Simulation summary

Formula  Space group  Theory  Result  lab value
InKSe₂  #166  HSE  computed least direct gap 2.16 eV  InKSe2 (C2/c): optical gap 2.71 eV (at an unstated temperature, from a Tauc plot of absorption, on a film)
ScRbO₂  #194  r²SCAN  lattice thermal conductivity in its best direction at 300 K by the Boltzmann equation in r2SCAN 9.87 W/(m K); free path beyond which half of the heat is carried at 300 K by the Boltzmann equation in r2SCAN 16.6 nm; mean lattice thermal conductivity with one isotope of each element at 300 K by the Boltzmann equation in r2SCAN 9.01 W/(m K)  -
delta′-Al₃Li  #221  r²SCAN  magnetic moment 0.00 μB per atom  -
YSr₂SbO₆  #225  r²SCAN  volume 14.3 Å³ per atom  -
YKCs₂I₆  #225  r2SCAN+rVV10  density 3.92 g/cm³; energy above competing phases 43 meV/atom; cohesive energy 3.25 eV/atom  -
TaCuK₂Se₄  #70  r2SCAN+rVV10  volume 28.5 Å³ per atom  volume 28.92 Å³/atom (293 K, diffraction)
KGaGe  P63/mmc  r2SCAN, of the electrons alone, at long wavelengths  birefringence 2.534; refractive index 4.118  -
ScLiO₂  #141  r²SCAN  magnetic moment 0.00 μB per atom  -